Calculated properties

[SevenNet-0 (machine-learned potential)] VPd3 in Pm-3m (remark: not the ground state): bulk modulus = 159 GPa; vs experiment: VPd3 (I4/mmm): bulk modulus = 180.3 GPa (ultrasonic sound velocities at 10 MHz)
[HSE06] tetragonal TiCoSi in P4/nmm, at 15 GPa (remark: without LO-TO splitting): top zone-centre optical mode = 484 cm-1
[r2SCAN+SOC] Ga2Al4AsSb5 in P3m1: ΔHf = -0.29 eV per atom
[PBEsol] hexagonal La2Ni3Ge in P-6m2, -0.5% isotropic strain within the (0001) plane (remark: without LO-TO splitting): top zone-centre optical mode = 257 cm-1
[PBEsol] orthorhombic ordered Ta2W0.5Mo0.5Pt in Amm2: ΔHf = -0.31 eV per atom
[HSE06] Y4SbP2Se in P2/m: density of states N(E) averaged over approximately EF ± 0.2 eV = 0.221 states/eV per atom
[PBEsol] tetragonal SrGeP in P4/nmm: density of states N(E) averaged over approximately EF ± 0.2 eV = 0.295 states/eV per atom
[rSCAN] orthorhombic Hf2ZrPt3Zn3 in Amm2 (remark: doubtful: it includes the strain energy of another functional's geometry): ZrPtZn–HfPtZn mixing energy (P-62m endmembers as reference) = -0.059 meV/atom
[LDA] half-Heusler TiPdGe: harmonic average of the effective mass of holes over crystal directions = 0.819 m_e, modulus of rigidity (Hill average) = 58.38 GPa, Young's modulus (Voigt–Reuss–Hill average) = 156.4 GPa, C11 = 209.5 GPa, C12 = 138.6 GPa
[PET-OMat-S (machine-learned potential)] Ge3Si11 in R3m, +2.4% uniaxial strain along [1-100]: energy relative to the unstrained structure = 5.430 meV/atom, σ_uniaxial (tensile > 0) = 3.446 GPa
[HSE06] Mg3ZrCu4 in Im-3m: theoretical electronic band gap = 0.00 eV
[r2SCAN] orthorhombic ordered LiGe0.5Si0.5S2 in Fmm2: average volume per atom = 20.2 Å³/atom
[SevenNet-l3i5 (machine-learned potential)] Ta4Mo in R-3m, +0.75% uniaxial strain along [11-20] (remark: without LO-TO splitting): top zone-centre optical mode = 168 cm-1
[PBEsol] Mg2Ti4CN in P-3m1: ΔHf = -0.77 eV per atom
[PBEsol] tetragonal Au2CuSbS4 in I-42m: ΔHf = -0.04 eV per atom
[LDA] tetragonal ordered Ta1.5Nb0.5Mo in P4/mmm: density of states N(E) averaged over approximately EF ± 0.2 eV = 0.888 states/eV per atom
[PBEsol] tetragonal Hf5In in P4/mmm: theoretical electronic band gap = 0.00 eV
[r2SCAN+rVV10] trigonal InGeAsS in P3m1: electron effective mass m* = 0.14 m_e
[HISS] tetragonal Mg2La2Pd in I4/mmm: theoretical electronic band gap = 0.00 eV
[OFR2] orthorhombic Ta5Pb in Cmmm: density of states N(E) averaged over approximately EF ± 0.2 eV = 0.703 states/eV per atom
[HISS] AlInTe2 in I222: electron effective mass m* = 0.55 m_e
[SevenNet-0 (machine-learned potential)] cubic YOH in F-43m: average volume per atom = 12.5 Å³/atom
[AM05] cubic LiAgS in F-43m: C44 = 24.54 GPa, isotropic Poisson ratio (VRH) = 0.323, speed of sound (longitudinal, polycrystalline) = 4.338 km s⁻¹, transverse sound velocity vt of the polycrystalline aggregate = 2.218 km s⁻¹, Debye temperature from elastic constants = 286.2 K
[r2SCAN] TiAgZnAl in Pmmm: lowest ω_opt(Γ) (< 0 if imaginary) = 108.4 cm-1
[vdW-DF3-opt2] RbF2 in I4/mmm (remark: doubtful: the average over energy may be far from the value at the Fermi level itself, and can even change the other way): density of states N(E) averaged over approximately EF ± 0.4 eV = 0.863 states/eV per atom
[WC] monoclinic Sr2HgO2Br2 in C2/m: lowest ω_opt(Γ) (< 0 if imaginary) = 63.34 cm-1
[HSE06] orthorhombic Pb3Si5 in Pmm2: theoretical electronic band gap = 0.00 eV
[PBEsol] triclinic NaAg2BiBr4Cl2 in P1 (remark: doubtful): harmonic average of the effective mass of holes over crystal directions = 1.029 m_e
[TM] orthorhombic Ta2AuZn in Cmm2: average volume per atom = 16.6 Å³/atom
[PBEsol] tetragonal Nb3Mo2Ru in P4/mmm: density of states N(E) averaged over approximately EF ± 0.2 eV = 0.725 states/eV per atom, modulus of rigidity (Hill average) = 81.19 GPa, Young's modulus (Voigt–Reuss–Hill average) = 218.9 GPa, C11 = 399.1 GPa, C12 = 170.2 GPa, C13 = 152.9 GPa
[PBEsol] rhombohedral AlBN2 in R3m, at 5 GPa: average volume per atom = 8.0 Å³/atom
[HSE06+D3(BJ)] Hf2ZrTiS4Se4 in P1: harmonic average of the effective mass of holes over crystal directions = 0.296 m_e